- A15 Cr₃Pt in Pm-3n, at 6 GPa: HSE06 mean atomic volume 12.0 A^3/atom; vs measured: Cr3Pt (Pm-3n) at ambient pressure: volume = 13.08 Å³/atom (diffraction)
- La1 N1 Ru2 Si2 in I4/mmm, -3% uniaxial strain along [110]: r2SCAN lowest zone-center optical phonon frequency (negative if imaginary) 79.29 cm^-1